zinc-blende CdTe in F-43m, +1% biaxial strain in the (111) plane by bond-order (force field) -> average volume per atom 34.5 Å³/atom [lab value: unstrained CdTe (F-43m): volume = 34.01 Å³/atom (diffraction)]